orthorhombic Co2Fe5 in Fmmm by MACE-MPA-0 (machine-learned potential) => energy of formation 0.00 eV per atom
monoclinic ordered BiBr0.5I2.5 in Cm, nanosheet, 2-layer by PET-OMAD-S+D3(BJ) (machine-learned potential) => cleavage energy 0.34 J/m²
cubic NiSi2 (nickel disilicide) in Fm-3m by DFT-LDA => volume 12.8 Å³ per atom [lab value: volume 13.17 Å³/atom (diffraction)]
monoclinic BrCdO2Y in P2_1/m by MACE-MPA-0 (machine-learned potential) => energy of formation -2.26 eV per atom
Sc3InN in P4/mmm, under -0.5% of biaxial strain in the (001) plane by MS2 => density of states within about 0.4 eV of the Fermi level 0.450 states/eV per atom
diamond (carbon), (111) surface plane, H-passivated thin film, t = 16.4 Å by hybrid DFT (HSE06) => computed band gap 3.24 eV [lab value: bulk C (diamond, Fd-3m): band gap 5.47 eV (300 K)]
orthorhombic ordered Ga0.75Al0.25P in Pmm2 by DFT (PBE) => volume 20.9 Å³ per atom
triclinic AlAs3Ga3In2P3 in P1 by GFN1-xTB (tight binding) => transverse speed of sound in a polycrystal 2.513 km/s, elastic Debye temperature 292.1 K
trigonal Fe2Mn in P-3m1 by DFT (r2SCAN) => density of states within about 0.2 eV of the Fermi level 0.822 states/eV per atom, spin polarisation near the Fermi level 46.83 %, largest spin moment on one atom 2.457 μB
Al4BSbAs4 in Imm2 by PBE+D4 => mean electron mass 0.34 electron masses
hexagonal CoGe2IrMn2 in P-6m2, (11-20) surface plane, 8.3 Å thick by DFT (PBEsol) => work function 4.82 eV
NbW2C2N in P3m1, neutral C interstitial, 24-atom cell by DFT-LDA (remark: doubtful: the result may have an error that comes from the set-up or the analysis) => largest shift of a host atom 1.607 Å
rhombohedral diantimony triselenide, nanosheet, 3-layer by hybrid DFT (HSE06) => computed smallest direct gap 0.516 eV [lab value: bulk Sb2Se3 (orthorhombic, Pnma): smallest direct gap 1.17 eV (298 K)]
orthorhombic stannous sulfide in Pnma, (010) surface plane, 8.0 Å thick by DFT-LDA => surface energy 0.58 J/m²
CuPt-type In0.5Ga0.5As, (11-20) surface plane, 8.4 Å thick by DFT (PBE) => ionization potential 4.95 eV
GaAlSbBi in R3m, (11-20) surface, 4.5 Å film by MACE-MPA-0 (machine-learned potential) => surface energy 0.37 J/m²
FeCo4 in Immm by DFT (PBE) => density of states within about 0.2 eV of the Fermi level 0.976 states/eV per atom, spin polarisation near the Fermi level -68.01 %, largest spin moment on one atom 2.594 μB
η-AuSn4 in Ccce by DFT (PBE) => energy of formation -0.07 eV per atom [lab value: AuSn4 (η, Aea2): formation enthalpy -38.7 kJ/mol (273 K)]
ZrRuSi in P-62m by DFT (r2SCAN) => volume 15.9 Å³ per atom [lab value: volume 15.78 Å³/atom (diffraction)]
CoNi4Si10 in Immm, Cu substituting for Ni (site 1 of 2), 25% Cu by DFT (PBE) => density of states within about 0.4 eV of the Fermi level 0.285 states/eV per atom
ZrTiSe2Te2 in P2/m, neutral Zr vacancy, under -0.8% of biaxial strain in the (001) plane (on the ordered crystal's own axes), 24-atom cell, from the pure elements by revTPSS (remark: doubtful: it includes the strain energy of another functional's geometry) => defect formation energy 4.63 eV
chalcopyrite silver selenogallate, Sb atom occupying a Se lattice site (Sb_Se), 1/20 substitution by AM05 => computed gap between filled and empty levels 0.000 eV
rhombohedral AlO3V in R-3 by DFT (PBEsol) => volume 9.2 Å³ per atom
Co2HfSi2 in I4/mmm, Ge substituting for Si, 1 in 10 by DFT (PBEsol) => substitution energy 0.87 eV